[SevenNet-l3i5 (machine-learned potential)] GeHfO4 (space group C222_1, No. 20) (remark: without LO-TO splitting): highest phonon wavenumber at q = 0 (without LO–TO splitting) = 987 1/cm
[BEEF-vdW] TaRu2Al (space group Fm-3m, No. 225), same cell size and shape as TaCo2Al (remark: without LO-TO splitting): highest phonon wavenumber at q = 0 (without LO–TO splitting) = 363 1/cm
[PBEsol] T′-La2CuO4, -2.25% (100) biaxial strain (remark: without LO-TO splitting): highest phonon wavenumber at q = 0 (without LO–TO splitting) = 516 1/cm [experimental value: unstrained La2CuO4 (Cmce): highest zone-centre phonon 684 cm⁻¹ (10 K, infrared reflectance with Kramers-Kronig analysis)]
[HSE06] CsCl-type CoSi (space group Pm-3m, No. 221), +1% uniaxial deformation along [001], cell otherwise fixed (remark: without LO-TO splitting): highest phonon wavenumber at q = 0 (without LO–TO splitting) = 270 1/cm [experimental value: unstrained CoSi (P213): highest zone-centre phonon 420 cm⁻¹ (single crystal, infrared reflectivity)]
[PBEsol] RbO (space group Immm, No. 71) (remark: without LO-TO splitting): highest phonon wavenumber at q = 0 (without LO–TO splitting) = 842 1/cm [experimental value: highest zone-centre phonon 782 cm⁻¹ (powder, Raman)]
[SevenNet-l3i5 (machine-learned potential)] Ti2Ru3Al (space group P4/mmm, No. 123), ε_biax = +3.6% in the (001) plane, all other strains zero (remark: without LO-TO splitting): highest phonon wavenumber at q = 0 (without LO–TO splitting) = 344 1/cm
[PBEsol] CdPtSn2O6 (space group Cmmm, No. 65), at a pressure of 3 GPa (remark: without LO-TO splitting): highest phonon wavenumber at q = 0 (without LO–TO splitting) = 722 1/cm
[SevenNet-l3i5 (machine-learned potential)] KAu2PSe4 (space group I222, No. 23), at a pressure of 6 GPa (remark: doubtful: it relaxed to a cell whose proportions differ from the given one's by over 8%; without LO-TO splitting): highest phonon wavenumber at q = 0 (without LO–TO splitting) = 341 1/cm
[PBEsol] LaNaS2 (space group R3m, No. 160) (remark: without LO-TO splitting): highest phonon wavenumber at q = 0 (without LO–TO splitting) = 248 1/cm
[PBEsol] Cr8Al3B (space group P422, No. 89) (remark: without LO-TO splitting): highest phonon wavenumber at q = 0 (without LO–TO splitting) = 645 1/cm
[PET-OMAD-S (machine-learned potential)] NiCu3Ag2 (space group P-3m1), -1% uniaxial strain along [0001] (remark: without LO-TO splitting): highest phonon wavenumber at q = 0 (without LO–TO splitting) = 279 1/cm
[MACE-MPA-0 (machine-learned potential)] Sb2O2Se (space group I4/mmm, No. 139) (remark: without LO-TO splitting): highest phonon wavenumber at q = 0 (without LO–TO splitting) = 385 1/cm
[PBEsol] CaO2 (space group Cmcm, No. 63) (remark: without LO-TO splitting): highest phonon wavenumber at q = 0 (without LO–TO splitting) = 898 1/cm
[vdW-DF2] GeS2 (space group Pnnm, No. 58) (remark: without LO-TO splitting): highest phonon wavenumber at q = 0 (without LO–TO splitting) = 417 1/cm
[r²SCAN] PdFeOTe (space group P4/nmm, No. 129), -0.5% axial strain in the [110] direction (remark: doubtful: it relaxed to a cell whose proportions differ from the given one's by over 8%; without LO-TO splitting): highest phonon wavenumber at q = 0 (without LO–TO splitting) = 539 1/cm
[CHGNet 0.3.0 (machine-learned potential)] Ba2AuIn3 (space group Cm, No. 8), ε_biax = +3% in the (001) plane, all other strains zero (remark: without LO-TO splitting): highest phonon wavenumber at q = 0 (without LO–TO splitting) = 65 1/cm
[r²SCAN] NbAs2 (space group C2/m, No. 12), +1.5% (100) biaxial strain (remark: without LO-TO splitting): highest phonon wavenumber at q = 0 (without LO–TO splitting) = 281 1/cm [experimental value: unstrained NbAs2 (monoclinic, C2/m): highest zone-centre phonon 300 cm⁻¹ (single crystal, 10 K, polarized Raman scattering)]
[PBEsol] Si (space group C2/m, No. 12) (remark: without LO-TO splitting): highest phonon wavenumber at q = 0 (without LO–TO splitting) = 532 1/cm [experimental value: Si (Fd-3m): highest zone-centre phonon 520 cm⁻¹ (Raman scattering)]
[PET-OMat-S (machine-learned potential)] Ba2Cu2MnO2Se2 (space group I4/mmm, No. 139) (remark: without LO-TO splitting): highest phonon wavenumber at q = 0 (without LO–TO splitting) = 424 1/cm
[HSE06] MgTaRu2 (space group Fm-3m) (remark: without LO-TO splitting): highest phonon wavenumber at q = 0 (without LO–TO splitting) = 336 1/cm
[r²SCAN] TiGaB (space group P-6m2, No. 187) (remark: without LO-TO splitting): highest phonon wavenumber at q = 0 (without LO–TO splitting) = 639 1/cm
[PBEsol+D3(BJ)-ATM] ZnSnF6 (space group Fm-3m, No. 225) (remark: without LO-TO splitting): highest phonon wavenumber at q = 0 (without LO–TO splitting) = 637 1/cm
[r²SCAN] rock-salt TaC, -0.5% (110) biaxial strain (remark: without LO-TO splitting): highest phonon wavenumber at q = 0 (without LO–TO splitting) = 557 1/cm
[PET-OMat-S (machine-learned potential)] ScHfN2 (space group P63/mmc) (remark: without LO-TO splitting): highest phonon wavenumber at q = 0 (without LO–TO splitting) = 593 1/cm
[PBEsol] LiSrSb (space group P4/nmm, No. 129) (remark: without LO-TO splitting): highest phonon wavenumber at q = 0 (without LO–TO splitting) = 361 1/cm
[PBEsol] VNi5 (space group C2/m), +1% uniaxial strain along [001] (remark: without LO-TO splitting): highest phonon wavenumber at q = 0 (without LO–TO splitting) = 284 1/cm
[r²SCAN] B1 ZrN, -2.4% (111) biaxial strain (remark: without LO-TO splitting): highest phonon wavenumber at q = 0 (without LO–TO splitting) = 515 1/cm
[PBEsol] ZrVC (space group C2/m, No. 12) (remark: without LO-TO splitting): highest phonon wavenumber at q = 0 (without LO–TO splitting) = 693 1/cm
[HSE12] Mn2PtGe (space group P4/mmm, No. 123) (remark: without LO-TO splitting): highest phonon wavenumber at q = 0 (without LO–TO splitting) = 238 1/cm
[HSE06] ordered Mg0.5Cd0.25Zn0.25Se (space group Cm, No. 8) (remark: without LO-TO splitting): highest phonon wavenumber at q = 0 (without LO–TO splitting) = 303 1/cm
[HSE06] CaSn2Se3 (space group Immm, No. 71), shear strain of +0.75% between the [001] and [010] directions (remark: doubtful: the cell may not be fully relaxed; without LO-TO splitting): highest phonon wavenumber at q = 0 (without LO–TO splitting) = 185 1/cm
[r²SCAN] Cd2HgS3 (space group P6_3mc, No. 186) (remark: without LO-TO splitting): highest phonon wavenumber at q = 0 (without LO–TO splitting) = 292 1/cm